rhombohedral GeSi2N4 (space group R3m, rhombohedral) / AM05 / hole mass (harmonic mean over directions): 0.862 m_e
ZrTaGe2 (space group Pmm2), -2.4% uniaxial strain along [010], other dimensions held / DFT (r2SCAN) / density of states within about 0.2 eV of the Fermi level: 0.439 states/eV per atom
cubic GdPt4In (space group F-43m, cubic), +1.5% equibiaxial strain in (001), other strain components zero / rSCAN / magnetic moment: 1.18 μB/atom
monoclinic Re3MoS5Se3 (space group Pm, monoclinic) / DFT (LDA) (remark: doubtful: it includes the strain energy of another functional's geometry) / formation energy: -0.55 eV/atom
triclinic Li2Ga2SiGe3O12 (space group P1, triclinic), constrained to the Li2Al2SiGe3O12 lattice / RPBE / calculated band gap: 3.48 eV
rhombohedral Sn4GeSi3 (space group R3m, rhombohedral), biaxial ε∥ = +1%, (0001) plane / DFT (PBE) / density of states within about 0.2 eV of the Fermi level: 0.134 states/eV per atom
PtZrTiS6, two-dimensional structure / RPBE / electron affinity: 5.14 eV
orthorhombic Zr3CN2 (space group Immm, orthorhombic), under uniaxial strain of +1% in the [001] direction / DFT (PBEsol) / longest distance from N to its first shell of neighbours: 2.322 Å / mean transverse strain: -0.226 %
trigonal Mg2Hg4S3Te3 (space group P3m1, trigonal) / PET-OMat-S (machine-learned potential) / shear modulus (Hill average): 13.83 GPa / Young's modulus (Hill average): 37.13 GPa / elastic constant C11: 60.00 GPa / elastic constant C12: 32.98 GPa / elastic constant C13: 24.93 GPa / elastic constant C33: 66.99 GPa
Ni (space group Fm-3m) / DFT (PBEsol) / magnetic moment: 0.65 μB/atom [lab value: saturation moment per atom 0.604 μB (extrapolated to 0 K)]
KNaGeF6 (space group F-43m), -0.5% biaxial strain in the (001) plane / DFT (PBEsol) (remark: without LO-TO splitting) / highest zone-center phonon: 598 cm-1
rhombohedral AgAu3O2 (space group R-3m, rhombohedral) / DFT (PBEsol) (remark: doubtful) / static dielectric constant: 12.5
trigonal molybdenum monocarbide (space group P3m1, trigonal), biaxial ε∥ = -1.5%, (0001) plane / DFT (LDA) / mean in-plane stress, positive in tension: -10.03 GPa
orthorhombic NbNH (space group Pmn21, orthorhombic), constrained to the NbNF lattice / DFT (r2SCAN) / density of states within about 0.2 eV of the Fermi level: 0.243 states/eV per atom
orthorhombic EuAg5In (space group Pnma, orthorhombic) / PBE+U / volume: 21.8 Å³/atom [lab value: volume 21.03 Å³/atom (296 K, diffraction)]
FeSi-type ruthenium monosilicide / DFT (r2SCAN) / bulk modulus: 222 GPa
L10 NiCu, biaxial ε∥ = -1.6%, (001) plane / DFT (PBE) (remark: doubtful) / density of states within about 0.2 eV of the Fermi level: 1.086 states/eV per atom
galena (lead sulfide) (space group Fm-3m, cubic), under uniaxial strain of +1.6% in the [001] direction / PET-MAD-S 1.6 (machine-learned potential) / energy relative to the unstrained cell: 2.466 meV/atom / uniaxial stress, positive in tension: 1.810 GPa
hexagonal ScVC2 (space group P63/mmc, hexagonal) / DFT (PBE) / formation energy: -0.53 eV/atom
Co7Zn5C3 (space group Pmma) / DFT (PBE) / volume: 10.5 Å³/atom
tetragonal AgBiCrMoO8 (space group I-4, tetragonal), biaxial ε∥ = -3%, (110) plane / DFT (PBE) / lattice constant c: 11.47 Å / density: 6.153 g/cm³ / mean distance to the nearest neighbour: 1.831 Å / shortest distance from Ag to its first shell of neighbours: 2.464 Å / longest distance from Ag to its first shell of neighbours: 2.683 Å / strain normal to the (110) plane: 5.177 %
olivine lithium iron phosphate, biaxial ε∥ = -3%, (001) plane / DFT (r2SCAN) (remark: not the ground state) / largest spin moment on one atom: 3.651 μB [lab value: unstrained LiFePO4 (olivine, Pnma): ordered moment 3.8 μB (for Fe, neutron diffraction)]
tetragonal Mg3Ag13 (space group P4mm, tetragonal), biaxial ε∥ = -1%, (001) plane / DFT (PBEsol) / strain normal to the (001) plane: 1.211 %
rhombohedral Ti7NbC4 (space group R3m, rhombohedral) / rev-vdW-DF2 / density of states within about 0.4 eV of the Fermi level: 0.572 states/eV per atom
rhombohedral Cd2SnGeO6 (space group R3, rhombohedral) / HSE06@PBE / calculated band gap: 3.05 eV
NbO2, sheet / PET-OMAD-S (machine-learned potential) (remark: without LO-TO splitting) / highest zone-center phonon: 658 cm-1
cubic YZrPt4 (space group F-43m, cubic) / optB86b-vdW / calculated band gap: 0.00 eV
γ-Zn3P2O8, under uniaxial strain of +2% in the [010] direction / DFT (PBEsol) / calculated smallest direct gap: 3.712 eV
Ti3IrSi4 (space group Pm) / MACE-MPA-0 (machine-learned potential) / bulk modulus: 142 GPa
SnHgSe2 (space group Cm), +1% biaxial strain in the (001) plane / PBE+D3(BJ) / energy relative to the unstrained cell: 0.749 meV/atom / mean in-plane stress, positive in tension: 0.463 GPa
D022 tantalum trialuminide (space group I4/mmm, tetragonal) / DFT (PBEsol) / volume: 15.6 Å³/atom [lab value: volume 15.75 Å³/atom (293 K, diffraction)]
tetragonal BaTiO3 (space group P4mm) / PBE+U (remark: doubtful) / lowest optical phonon at the zone centre (negative if imaginary): 123.0 cm⁻¹